Simulation summary

| Formula | Space group | Case | expt. | Method | Result |
|---|---|---|---|---|---|
| orthorhombic TaSiCSn | Pmm2, #25 | - | - | DFT (r2SCAN) | cell volume per atom 17 Å³/atom |
| hexagonal W4MoN5 | P-6m2, #187 | - | - | DFT (r2SCAN) | N(E) within ~0.2 eV of EF 0.520 states/eV per atom |
| hexagonal xenon | P63/mmc, #194 | under biaxial strain of -2.4% in the (0001) plane | Xe (P63/mmc): a = 4.34 Å (film, 26 K); unstrained Xe (solid, Fm-3m): density = 3.78 g/cm³ (solid, cryogenic) | HSE06+D3 | a-axis length 4.565 Å; unit-cell parameter c 7.710 Å; density 3.134 g/cc; mean nearest-neighbor separation 4.565 Å; shortest Xe–X distance (X in the first shell) 4.565 Å; longest Xe–neighbour distance in the first coordination sphere 4.670 Å |
| hexagonal VPd3 | P63/mmc, #194 | - | - | DFT (r2SCAN) | total magnetic moment per atom 0.3 μB/atom |
| Mn8Ge | I4/mmm | -1.6% biaxial strain in the (001) plane | - | HSEsol | cell volume per atom 10 Å³/atom |
| rhombohedral TaCoSi | R-3m, #166 | - | - | SevenNet-l3i5 (machine-learned potential) | elastic stiffness c44 72.47 GPa; polycrystalline Poisson's ratio ν (Hill average) 0.359; longitudinal acoustic velocity (polycrystalline average) 4.965 km s⁻¹; polycrystalline transverse sound velocity 2.326 km s⁻¹; elastic Debye temperature θD 314.9 K |
| trigonal Pd9SnPb2 | P-3m1, #164 | - | - | DFT (r2SCAN) | N(E) within ~0.4 eV of EF 0.450 states/eV per atom |
| cubic TaCoCu4 | F-43m, #216 | - | - | MACE-MPA-0 (machine-learned potential) | enthalpy of formation 0.1 eV per atom |
| monoclinic NaTaI6 | C2/m, #12 | - | - | PBE0 | calculated minimum direct band gap 2.537 eV |
| tetragonal YZnPb2 | P4/nmm, #129 | - | - | PET-OMAD-S (machine-learned potential) | cell volume per atom 24 Å³/atom |
| Mn5Fe | Amm2 | - | - | MACE-MPA-0 (machine-learned potential) | arithmetic mean of the Voigt and Reuss shear moduli 81.22 GPa; E_VRH 218.2 GPa; polycrystalline Poisson's ratio ν (Hill average) 0.343; longitudinal acoustic velocity (polycrystalline average) 6.332 km s⁻¹; polycrystalline transverse sound velocity 3.095 km s⁻¹; elastic Debye temperature θD 468.4 K |
| trigonal Nb3WSi2C6 | P3m1, #156 | - | - | DFT-PBEsol | cell volume per atom 12 Å³/atom |
| monoclinic AgInOS | P21/c, #14 | in the unit cell of AgGaOS | - | hybrid DFT (HSE06) | reflectance at 589 nm 23.25 %; RI at 589 nm 2.822; optical constant k at λ = 589 nm 0.315; RI at 193 nm 2.046; optical constant k at λ = 193 nm 1.687 |
| C2H6Cl2SO | P21 | - | - | r2SCAN+D3(BJ) | cell volume per atom 13 Å³/atom |
| tetragonal Al7PSb6 | I-4m2, #119 | +1.5% uniaxial strain parallel to [100] | - | DFT (r2SCAN) | calculated Eg 1.0 eV |
| FeMnO3 | P21/m | at 8 GPa | - | DFT (r2SCAN) | total magnetic moment per atom 1.4 μB/atom |